Computed values

With PBE0@PBE, we obtain for tetragonal SnMgO₂ (P4mm) (at 8 gigapascals) a calculated smallest valence-to-conduction band gap at the same k-point of 3.305 eV.
With PBE0@PBE, we obtain for orthorhombic ordered Hf₀.₇₅Zr₀.₂₅O₂ (Cmmm) (at 2.5 gigapascals) a calculated smallest valence-to-conduction band gap at the same k-point of 6.139 eV.
Calculations on tetragonal ordered Mg₀.₅Zn₀.₅O (I4₁/amd) with PBEsol yield a calculated smallest valence-to-conduction band gap at the same k-point of 3.085 eV. When Mg0.5Zn0.5O (alloy, P63mc) is measured, the band gap is 4.5 eV (film).
Calculations on tetragonal SrAl₂TiO₆ (P4/mmm) (using the SrAl₂HfO₆ cell parameters) with PBE yield a calculated smallest valence-to-conduction band gap at the same k-point of 0.809 eV.
With PBE0, we obtain for In5GaAs6 (P-4m2) a calculated smallest valence-to-conduction band gap at the same k-point of 1.141 eV.
With HSEsol, we obtain for tetragonal YLuAl₂O₆ (I4̄2m) (using the LaLuAl₂O₆ cell parameters) a calculated smallest valence-to-conduction band gap at the same k-point of 5.246 eV.
Calculations on rhombohedral ordered AlP₀.₅As₀.₅ (R3m) (+1.5% biaxial strain parallel to (0001)) with PBEsol yield a calculated smallest valence-to-conduction band gap at the same k-point of 1.926 eV.
Calculations on an ultrathin sheet of HfSnS₂Se₂ (uniaxially strained in-plane by +1%, normal to a shortest lattice vector) with HSE06 yield a calculated smallest valence-to-conduction band gap at the same k-point of 1.230 eV.
Calculations on tetragonal spinel LiZnNbO₄ (ε_[001] = -0.8%, uniaxial) with PBEsol yield a calculated smallest valence-to-conduction band gap at the same k-point of 3.027 eV.
With PBE0, we obtain for trigonal Sc₂Ge₂Te₅ (P3̄m1) a calculated smallest valence-to-conduction band gap at the same k-point of 1.789 eV.
Calculations on tetragonal ordered Ga₀.₆Al₀.₄N (I4̄m2) with PBE0 yield a calculated smallest valence-to-conduction band gap at the same k-point of 4.282 eV. Measurements on Ga0.6Al0.4N (alloy, wurtzite, P63mc) find a band gap of 4.22 eV (film, 295 K, optical transmission).
Calculations on 1T-SnSSe (at 0.5 gigapascals) with GW (G0W0@LDA) yield a calculated smallest valence-to-conduction band gap at the same k-point of 1.680 eV.